trigonal SnP₂O₆F₂ (space group #147) by rev-vdW-DF2 → computed band-gap energy 4.32 eV
Sc4Pd2HgIn (space group C2/m) by SOGGA → computed band-gap energy 0.00 eV
monoclinic Pb₄SnSe₄Te (space group #8), (010)-oriented surface, 8.7 Å thick by GGA-PBEsol → computed band-gap energy 0.77 eV [lab value: bulk Pb4SnSe4Te (alloy, Fm-3m): band gap 0.14 eV (300 K, handbook value)]
rhombohedral V₄Mo (space group #166) by HSE → computed band-gap energy 0.00 eV
tetragonal Co₃Ga (space group #139), (100)-oriented surface, 7.2 Å thick by HSE → computed band-gap energy 0.00 eV
rhombohedral CsRb₂Ag₃Sb₂ (space group #166) by HSE → computed band-gap energy 1.81 eV
monoclinic Pt₂Ag (space group #11), (100)-oriented surface, 8.1 Å thick by HISS+SOC → computed band-gap energy 0.00 eV
trigonal AuAg₄In (space group #156), (112̄0)-oriented surface, 5.9 Å thick by HSEsol → computed band-gap energy 0.00 eV
trigonal Mg₂LaAs₂ (space group #164), (101̄1)-oriented surface, 10.0 Å thick by MS0 → computed band-gap energy 0.00 eV
rhombohedral BC₂V₆ (space group #148) by SCAN → computed band-gap energy 0.00 eV
orthorhombic TiPdP (space group #62), (001)-oriented surface, 3.6 Å thick by HSE12s → computed band-gap energy 0.00 eV
monoclinic ordered In₀.₅Ga₀.₅S (space group #11), (010)-oriented surface, 9.2 Å thick by r²SCAN → computed band-gap energy 1.52 eV
CsIO3 (space group Pmn21), (100) surface, 13.1 Å film by HSE → computed band-gap energy 4.78 eV [lab value: bulk CsIO3 (R3m): band gap 4.2 eV (powder)]
hexagonal BaPd₂Ge (space group #194) by r²SCAN → computed band-gap energy 0.00 eV
trigonal Nb₃WCN₃ (space group #156) by r2SCAN+D3(BJ)-ATM → computed band-gap energy 0.00 eV
tetragonal Rh₄Zn₃Sb (space group #139), (100)-oriented surface, 6.5 Å thick by HSE → computed band-gap energy 0.00 eV
rhombohedral ordered Hg₀.₂Zn₀.₈S₀.₆Te₀.₄ (space group #160), (112̄0)-oriented surface, 8.1 Å thick by OFR2 → computed band-gap energy 1.60 eV
cubic RhAsS (space group #198), (001)-oriented surface, 14.4 Å thick by r2SCAN+D3(BJ) → computed band-gap energy 0.43 eV [lab value: bulk RhAsS (phase not stated): band gap 1.2 eV]
tetragonal ZrIr₂ (space group #141) by HISS → computed band-gap energy 0.00 eV [lab value: ZrIr2 (Laves, Fd-3m): band gap 0 eV (a metal, no gap)]
tetragonal BaSr₂Sc₂O₆ (space group #139) by HSE → computed band-gap energy 3.38 eV
tetragonal HfPd₂Cu (space group #139), (100)-oriented surface, 5.9 Å thick by HISS+SOC → computed band-gap energy 0.00 eV
monoclinic AuAsTe (space group #8), (010)-oriented surface, 4.0 Å thick by HSE → computed band-gap energy 0.00 eV
rhombohedral BeZn₃Se₃S (space group #160) by r²SCAN → computed band-gap energy 2.57 eV
rhombohedral KTlInTiCl₆ (space group #146) by HSE (remark: doubtful) → computed band-gap energy 2.60 eV
SrCaPd2CuGe3 (space group P1) by r2SCAN+D3(BJ) → computed band-gap energy 0.00 eV
BaCa₃Pd, thin film exposing the (101̄0) face, film thickness ~14 Å, plane indexed on the ordered lattice by HSE → computed band-gap energy 0.00 eV
MgVGe (space group P4/nmm), (100) surface, 3.8 Å film by GGA-PBEsol → computed band-gap energy 0.00 eV
tetragonal Pd₇GaAs₂ (space group #139), (100)-oriented surface, 3.9 Å thick by HSE → computed band-gap energy 0.00 eV
orthorhombic ordered Ga₀.₅Al₀.₅As₀.₇₅Sb₀.₂₅ (space group #35) by GGA-PBEsol → computed band-gap energy 0.38 eV
tetragonal ordered GaP₀.₂As₀.₄Sb₀.₄ (space group #119), (100)-oriented surface, 4.1 Å thick by HSE → computed band-gap energy 1.50 eV
tetragonal Hf₄Fe (space group #87), (100)-oriented surface, 7.7 Å thick by HSE → computed band-gap energy 0.00 eV
tetragonal Mg₄GaSn₅ (space group #123), (110)-oriented surface, 4.7 Å thick by HSE → computed band-gap energy 0.00 eV